Simulation summary

With r²SCAN, we obtain for the (210) surface of TaNiB (Pnma) (no spin) a work function of 4.62 eV.
Calculations on monoclinic F8GeHf (C2/c) with r2SCAN+rVV10 yield a density of 5.71 g/cm³, an energy above competing phases of 69 meV/atom and a cohesive energy of 5.06 eV/atom.
Calculations on ScCo2BeB2 (P6/mmm) with r²SCAN yield a density of 5.51 g/cm³, an energy above competing phases of 174 meV/atom, a cohesive energy of 5.29 eV/atom and a states at Fermi level of 0.53 per eV per atom.
With HSE, we obtain for orthorhombic AgAsCu2S4 (Pmn21) a computed band gap of 1.28 eV.
With diffusion Monte Carlo on cohesion (with LDA's fixed nodes, against r2SCAN), we obtain for orthorhombic barium silicide a correction by diffusion Monte Carlo to the cohesive energy of -0.12 eV per atom.
With r²SCAN, we obtain for orthorhombic Mg3Pt3Te4 (Cmmm) (spin-unpolarized) a density of 7.46 g/cm³, a cohesive energy of 3.25 eV/atom and a states at Fermi level of 0.497 per eV per atom.
With r2SCAN+rVV10, we obtain for hexagonal zinc disulfide (P63/mmc) a formation energy of -0.12 eV per atom.
With r2SCAN+rVV10, we obtain for orthorhombic nickel difluoride (Pbcn) a bulk modulus of 124 GPa. In experiments on NiF2 (P42/mnm), the bulk modulus is 119.7 GPa (single crystal, Voigt-Reuss-Hill average of measured single-crystal constants).
Calculations on rhombohedral HfNi2O5 (R-3m) with r2SCAN+U yield a largest atomic moment of 1.77 μB, a magnetisation of 0.00 T and a lead of parallel spins over the best other order of -57 meV per magnetic atom.
Calculations on Zn3Sb2P4 (P21/c) with r2SCAN+rVV10 yield a magnetic moment of 0.00 μB per atom.
Calculations on rhombohedral silicon diphosphate (R-3) with r²SCAN yield a density of 2.89 g/cm³, an energy above competing phases of 7 meV/atom and a cohesive energy of 5.63 eV/atom. Measurements on SiP2O7 (AIII, monoclinic, P21/c) find a density of 3.046 g/cm³ (single crystal, X-ray density, X-ray diffraction).
Calculations on tetragonal AuIn2Zr2 (I41/amd) with r²SCAN (remark: the magnetic order is undecided) yield a largest atomic moment of 0.21 μB, a magnetisation of 0.03 T, a size of the spin polarisation at Fermi level of 6 % and a lead of parallel spins over the best other order of -3 meV per magnetic atom.
With PBEsol+DMFT at 600 K with a fixed double counting, we obtain for tetragonal AlNiP4Si2 (I-42m) (double counting: fixed, bands: pbesol, kelvin: 600) a magnetic ions' share of the states at the poorer edge of the gap by DMFT, taken as 0 if there is no gap or a wide band sets it of 0.00 %.
With r2SCAN+U, we obtain for orthorhombic dititanium trioxide (Fddd) a formation energy of -3.07 eV per atom. Measurements on Ti2O3 (R-3c) find a formation enthalpy of -367 kcal/mol, or -3.18 eV/atom (298 K).
Calculations on rhombohedral MgN4SrZr2 (R-3m) with r²SCAN yield a magnetic moment of 0.00 μB per atom.
Calculations on cubic AlCo2Ge (Fm-3m) with r²SCAN yield a magnetic moment of 0.34 μB per atom.
With r²SCAN, we obtain for KTiCd5 (P3m1) a formation energy of -0.04 eV per atom.
Calculations on cubic IrMnRuSi (F-43m) with r²SCAN yield a density of 11.97 g/cm³, a cohesive energy of 5.91 eV/atom and a states at Fermi level of 0.36 per eV per atom.
Calculations on cubic Mn3Nb5 (Im-3m) (double counting: fixed, bands: pbesol, kelvin: 600) with PBEsol+DMFT at 600 K with a fixed double counting yield a magnetic ions' share of the states at the poorer edge of the gap by DMFT, taken as 0 if there is no gap or a wide band sets it of 0.00 %.
Calculations on the (10-11) surface of Cd3NiCr8S16 (P63mc) with r²SCAN yield a surface energy of 1.01 J/m².
Calculations on InMoN2 (P42/mmc) with r²SCAN (remark: the magnetic order is undecided) yield a magnetic moment of 0.06 μB per atom.
With r²SCAN, we obtain for monoclinic CoMnSi2Zr2 (P21/m) a magnetic moment of 0.00 μB per atom.
Calculations on hexagonal tungsten(IV) oxide (P63/mmc) with r2SCAN+rVV10 yield a magnetic moment of 0.00 μB per atom.
With r²SCAN, we obtain for orthorhombic H3IrSc (Cmcm) a magnetic moment of 0.00 μB per atom.
With r2SCAN+U+rVV10, we obtain for CuZnVO4 (I212121) a volume of 12.2 Å³ per atom.
Calculations on PbFe2O4 (P1) with HSEsol yield a largest atomic moment of 3.68 μB, a magnetisation of 0.00 T and a lead of parallel spins over the best other order of -320 meV per magnetic atom.
Calculations on tetragonal AuHfTiW (P4/nmm) with r2SCAN, quasi-harmonic to first order yield a thermal expansion along c at 300 K by r2SCAN of 15.7 10⁻⁶/K.
Calculations on triclinic Cu2O4Ti (P1) with r²SCAN yield a largest atomic moment of 0.60 μB, a magnetisation of 0.00 T and a lead of parallel spins over the best other order of -76 meV per magnetic atom.
Calculations on YMoSbO7 (R-3) with r2SCAN+rVV10 yield a formation energy of -2.37 eV per atom.
With r²SCAN, we obtain for monoclinic Ca2O3Zr (P21/m) a magnetic moment of 0.00 μB per atom.
Calculations on orthorhombic Be4NiO5 (Pmn21) with r²SCAN yield a computed band gap of 2.23 eV.
Calculations on hexagonal LaNi6Si4 (P-6m2) with r²SCAN yield a magnetic moment of 0.00 μB per atom.